Computed values

crystal  symmetry  system  lab value  method  remark  result
Cu2MnGeSe3Te  Cm, no. 8  -  -  LAK  -  largest on-site spin moment 4.363 Bohr magnetons
Be2HgSSe2  Cmc21, no. 36  -  -  WC  -  formation energy from the elements -0.64 eV atom⁻¹
rhombohedral BiAlO3  -  (11-20) in-plane biaxial strain of +2.4%  unstrained BiAlO3 (rhombohedral, R3c): static permittivity 94.2 (ceramic, 298 K)  r2SCAN+D3(BJ)-ATM  -  static ε_r 38.7
Au3GaSb2  I4/mmm, no. 139  -  -  DFT (r2SCAN)  -  density 11.19 g/cm3; avg. NN distance r_NN 2.740 Å; lattice parameter a 3.909 Å; lattice parameter c 17.56 Å; mean Ga-site bond distance (CN = 6) 2.846 Å
Li5NBr2  Immm, no. 71  P = 4 GPa  -  DFT (PBEsol)  without LO-TO splitting  highest optical phonon frequency at Γ 736 cm^-1
C5N4  R3c, no. 161  P = 0.5 GPa  -  HSE06+D3  -  lowest optical phonon frequency at Γ (imaginary shown as negative) 53.89 cm^-1
Sr3Ga2O6  I4/mmm, no. 139  -  -  SevenNet-0 (machine-learned potential)  without LO-TO splitting  highest optical phonon frequency at Γ 614 cm^-1
HgZnSeTe  P3m1, no. 156  -  -  DFT (r2SCAN)  -  average volume per atom 28.9 Å3/atom
Cu3TaS2Te2  Cmm2  at 6 GPa  -  hybrid DFT (HSE06)  -  theoretical band gap E_g 1.71 eV
3R-tungsten disulfide  -  [11-20]–[0001] shear strain: +4.5%  unstrained WS2 (P63/mmc): highest zone-centre phonon 438.3 cm⁻¹ (powder, 300 K, infrared reflectance)  GFN1-xTB (tight binding)  doubtful: it relaxed to a cell whose proportions differ from the given one's by over 8%; without LO-TO splitting  highest optical phonon frequency at Γ 445 cm^-1
Ba2IrPtO6  Fm-3m, no. 225  -  -  hybrid DFT (HSE06)  not the ground state  theoretical band gap E_g 0.00 eV
Zr4CN3  Cmmm  -  -  DFT (r2SCAN)  -  bulk modulus B 255 GPa